Calculated properties

compound & space group & system & functional & average volume per atom [Å3/atom] & observed \\
\hline
tin monotelluride & P63/mmc & - & DFT (PBEsol) & 31.5 & SnTe (Fm-3m): volume 31.45 Å³/atom (diffraction) \\
YCo2Si2 & I4/mmm & at 20 GPa & r2SCAN meta-GGA & 13.0 & - \\
La2Fe2SiGe3 & P1 & - & PET-OMat-S (machine-learned potential) & 19.2 & - \\
KAgPtF6 & P312 & - & DFT (PBEsol) & 17.6 & - \\
1T-tin(IV) selenide & - & - & HSE06+D3 & 26.9 & volume 25.64 Å³/atom (diffraction) \\
L12 TiAl3 & Pm-3m & -2% uniaxial strain along [110] & EAM (force field) & 16.5 & - \\
Li2O & Pnma & at 4 GPa & r2SCAN meta-GGA & 7.2 & Li2O (Fm-3m) at ambient pressure: volume 8.19 Å³/atom (diffraction) \\
PbSnZn2S4 & R3m & - & DFT-LDA & 19.7 & - \\
Cs3ReO4 & Imm2 & - & DFT (PBEsol) & 24.3 & - \\
MgAg2SnS4 & I222 & - & AM05 & 22.6 & - \\
Pb2Cd2SnSe5 & P-1 & at 2 GPa & DFT (PBEsol) & 24.6 & - \\
Ti3Co2Cu & P-3m1 & - & r2SCAN meta-GGA & 13.7 & - \\
YGa6As7 & R3m & - & r2SCAN meta-GGA & 24.1 & - \\
U4B3C5 & Pmm2 & +3.6% uniaxial strain along [100] & DFT (PBEsol) & 11.5 & - \\
In5PAs4 & I4/mmm & - & PET-OMat-S (machine-learned potential) & 23.3 & - \\
Ca2Co3PdGe2P2 & C2 & - & r2SCAN meta-GGA & 15.8 & - \\